GeSe2Sn (R-3m, rhombohedral), -0.75% axial strain in the [1-100] direction | DFT-PBE | unit-cell parameter c 20.43 Å | ρ_calc 5.773 g/cm³ | mean nearest-neighbour (NN) spacing 2.891 Å | shortest Sn nearest-neighbour distance 2.998 Å | distance from tin to the furthest atom in its first coordination sphere 3.002 Å | average Poisson strain 0.210 %
MoS2Se2V (P-6m2, hexagonal) | PBE+D3(BJ) | enthalpy of formation -0.84 eV/atom
Al2NiRu (P4/mmm, tetragonal) | DFT-PBE | enthalpy of formation -0.68 eV/atom
HfSn3S3Se5 (Pm), -2.25% biaxial strain in the (001) plane, other dimensions held | SevenNet-0+D3(BJ) (machine-learned potential) | strain energy per atom 9.848 meV per atom | average in-plane normal stress (+ tensile, − compressive) -3.068 GPa
NiSi (Pmmn) | DFT-PBE | ρ_calc 6.155 g/cm³ | mean nearest-neighbour (NN) spacing 2.354 Å | unit-cell parameter a 3.032 Å | b lattice parameter 3.275 Å | unit-cell parameter c 4.716 Å | smallest separation between any nickel atom and another atom 2.354 Å [measured: a = 3.027 Å (powder XRD, on the paper's own axes); NiSi (B31 (MnP type), Pnma): density 5.86 g/cm³]
AlIn2P3 (P3m1, trigonal) | PET-OMat-S (machine-learned potential) | cell volume per atom 24.5 A^3/atom
WMoO5 (I4mm) | PET-MAD-S 1.6 (machine-learned potential) (remark: without LO-TO splitting) | top zone-centre optical mode 916 1/cm
Al2InO6Y (R32, rhombohedral) | MACE-MPA-0 (machine-learned potential) | enthalpy of formation -2.88 eV/atom
C5PbSi4 (R3m, rhombohedral), +0.5% axial strain in the [0001] direction | PET-OMat-S (machine-learned potential) | strain energy per atom 0.375 meV per atom | σ_uniaxial (tensile > 0) 2.027 GPa
O6Si2Sn (C2, monoclinic), -1.2% biaxial strain parallel to (010) | MACE-MPA-0 (machine-learned potential) | cell volume per atom 14.6 A^3/atom
BiGeTe2 (R-3m, rhombohedral) | DFT-PBEsol | unit-cell parameter a 4.115 Å | unit-cell parameter c 23.24 Å | ρ_calc 7.848 g/cm³ | mean nearest-neighbour (NN) spacing 3.005 Å
Pb2HgSn2Te5 (P4mm), at 1 GPa | DFT-r2SCAN | relative volume variation -2.178 %
GeSSr3 (P3m1, trigonal) | MACE-MPA-0 (machine-learned potential) | cell volume per atom 36.6 A^3/atom
TiO2 (Fd-3m) | CHGNet 0.3.0 (machine-learned potential) | bulk modulus B 108 GPa [measured: TiO2 (rutile, P42/mnm): bulk modulus 222 GPa (298 K)]
Ge2SSe (R-3m, rhombohedral) | PET-OMAD-S (machine-learned potential) (remark: without LO-TO splitting) | top zone-centre optical mode 187 1/cm
Al2Ge2Te5 (P-3m1, trigonal) | DFT (LDA) (remark: doubtful) | density of electronic states g(E) within roughly 0.2 eV on either side of the Fermi level 0.142 states/eV per atom
simple cubic Bi | DFT-PBEsol | density of electronic states g(E) within roughly 0.2 eV on either side of the Fermi level 0.550 states/eV per atom | mean Fermi velocity ⟨v_F⟩ 17.01 10⁵ m/s | isotropic shear modulus μ (Hill approximation) 17.56 GPa | Hill Young's modulus E_H 47.46 GPa | elastic tensor component C11 136.6 GPa | elastic tensor component C12 11.36 GPa [measured: Bi (R-3m): shear modulus 12.7 GPa, Young's modulus 32 GPa (in tension)]
AlNbO4 (P-4m2) | DFT-PBEsol | cell volume per atom 9.7 A^3/atom
AlGaIn2P4 (Pmm2, orthorhombic) | MACE-MPA-0 (machine-learned potential) | enthalpy of formation -0.37 eV/atom
GaIn2O6Sc (P-6m2, hexagonal) | MACE-MPA-0 (machine-learned potential) | bulk modulus B 152 GPa
Ge2Sc2Te5 (P-3m1, trigonal) | DFT (LDA) (remark: doubtful: it includes the strain energy of another functional's geometry) | enthalpy of formation -0.66 eV/atom
AlGaO6Sc2 (Cm, monoclinic) | DFT-r2SCAN | unit-cell parameter a 11.81 Å | b lattice parameter 3.060 Å | unit-cell parameter c 6.377 Å | ρ_calc 4.254 g/cm³ | mean nearest-neighbour (NN) spacing 1.924 Å | angle β between the conventional lattice vectors a and c 106.9 °
HfO8Sn2Zr (Cmm2, orthorhombic) | DFT-PBE | electron band mass 0.43 m_e
C5Ge2Si3 (P3m1, trigonal) | optB88-vdW | cell volume per atom 11.2 A^3/atom
In2SSe, freestanding sheet | DFT-PBE | electron band mass 0.21 m_e
AlAsGaSb (R3m, rhombohedral) | DFT-r2SCAN (remark: doubtful: it includes the strain energy of another functional's geometry) | enthalpy of formation -0.37 eV/atom
AlBi2FeO6 (R3, rhombohedral), +3% axial strain in the [0001] direction | PBE+U (remark: not the ground state) | highest spin moment of any atom 4.107 Bohr magnetons
Al3O6Y (C2/m, monoclinic), +1.5% biaxial strain parallel to (001) | DFT-PBE | strain energy per atom 4.917 meV per atom | average in-plane normal stress (+ tensile, − compressive) 4.684 GPa
SnO2 (Fddd) | TPSS (remark: doubtful: it includes the strain energy of another functional's geometry) | enthalpy of formation -1.26 eV/atom [measured: SnO2 (tetragonal, P42/mnm): formation enthalpy -580.7 kJ/mol (298 K)]
trigonal Te, +0.8% biaxial strain parallel to (0001) | PBE+D3(BJ) | wavenumber of the lowest-lying optical phonon at the Brillouin zone centre (negative if imaginary) 81.73 1/cm
CrMoN2 (R-3m) | SevenNet-l3i5 (machine-learned potential) (remark: not the ground state; doubtful: it relaxed to a cell whose proportions differ from the given one's by over 8%) | wavenumber of the lowest-lying optical phonon at the Brillouin zone centre (negative if imaginary) -140.3 1/cm
BiFO (R-3m, rhombohedral) | DFT-r2SCAN | ρ_calc 8.740 g/cm³ | mean nearest-neighbour (NN) spacing 2.326 Å | unit-cell parameter a 3.985 Å | unit-cell parameter c 20.22 Å | smallest separation between any bismuth atom and another atom 2.237 Å [measured: BiFO (E0_1 type, P4/nmm): density 9.1 g/cm³]